Simulation summary

Within r²SCAN, pyrochlore V2Lu2O7 (under uniaxial strain of +2.4% in the [110] direction) is found to have a net moment of 0.18 μB/atom. Experimentally, V2Lu2O7 (Fd-3m) has a net moment of 0.176 μB/atom (at 5 K, by magnetisation measurements, on a polycrystal).
SrAg5 (F-43m) (at 2 GPa) was studied in PBEsol, where its volume equals 19.6 Å³/atom. In experiments on SrAg5 (P6/mmm) at ambient pressure, the volume is 21.29 Å³/atom (diffraction).
Cd2TiO4 (C2/m) was studied in PBEsol, where its bulk modulus equals 126 GPa.
Al2BaSe4 (Ama2) was studied in MACE-MPA-0 (machine-learned potential) (remark: without LO-TO splitting), where its top optical phonon equals 367 cm-1.
Within v2-sregTM, Ti4ScHf3As4 (I4mm) (using the Hf3ScTi4P4 cell parameters) is found to have a density of states within about 0.4 eV of the Fermi level of 0.529 states/eV per atom.
Within PET-MAD-S 1.6 (machine-learned potential), LiBiF6 (lithium hexafluorobismuthate) (P312) is found to have a lowest optical phonon at the zone centre (negative if imaginary) of 119.6 cm⁻¹.
Cd4SeTe3 (Pmm2) was studied in PET-MAD-S 1.6+D3(BJ) (machine-learned potential), where its volume equals 32.9 Å³/atom.
Within r²SCAN, Fr2NaGaClF5 (I4mm) (remark: doubtful) is found to have a hole mass (harmonic mean over directions) of 1.092 m_e.
Within rev-vdW-DF2, SnZr3Se8 (R-3m) (remark: doubtful: it includes the strain energy of another functional's geometry) is found to have an energy of mixing from SnSe2 and ZrSe2 in the R-3m structure of 40.95 meV/atom.
NiCo2Ge2 (R3m) (under uniaxial strain of +0.8% in the [11-20] direction) was studied in PBEsol, where its volume equals 11.7 Å³/atom.
Within r2SCAN+rVV10, graphite (C) (P63/mmc) is found to have a lattice constant a of 2.455 Å, a lattice constant c of 6.674 Å, a density of 2.290 g/cm³, a mean distance to the nearest neighbour of 1.418 Å, a shortest distance from C to its first shell of neighbours of 1.418 Å and a longest distance from C to its first shell of neighbours of 1.418 Å. As measured, it has a = 2.464, c = 6.736 Å (graphite 2H) and a density of 2.27 g/cm³ (graphite, 293 K, crystal density).
Sr2CuO2Br (R-3m) was studied in optB88-vdW, where its calculated band gap equals 2.46 eV.